In the lab, SrCoO2.5 (Ima2) shows a Néel temperature of 537 K (by differential scanning calorimetry, on a polycrystal). DFT-r2SCAN gives Sr2Co2O5 in C2 an AFM ordering temperature (TN) of 443 K, a magnetic ordering temperature in the mean-field approximation of 741 K, a Curie–Weiss θ of -820 K, a magnon band width of 107 meV, a fastest spin-wave speed of 39 km s⁻¹ and a slowest magnon speed of 23 km s⁻¹.
DFT-r2SCAN predicts that the Ti-Ru-Rh-In compound TiRuRhIn in F-43m, No. 216 has an incompressibility of 207 GPa.
DFT-r2SCAN predicts that the La-Pd-Cu compound La4Pd12Cu in Im-3m, No. 229 has an enthalpy of formation of -0.79 eV atom⁻¹.
DFT-r2SCAN gives the Zr-Cu-Zn compound Zr4CuZn in P4/mmm, No. 123 a free-carrier plasma energy without interband screening of 3.69 eV, a smallest principal Drude plasma energy ħω_p of 3.00 eV, an energy of the lowest plasmon mode of 15.87 eV, a plasmonic figure of merit −ε′/ε″ at 633 nm of 0.03, a total solar absorptance of an opaque surface of 40 % and a visible light transmission (VLT) through a 10 nm film of 20 %.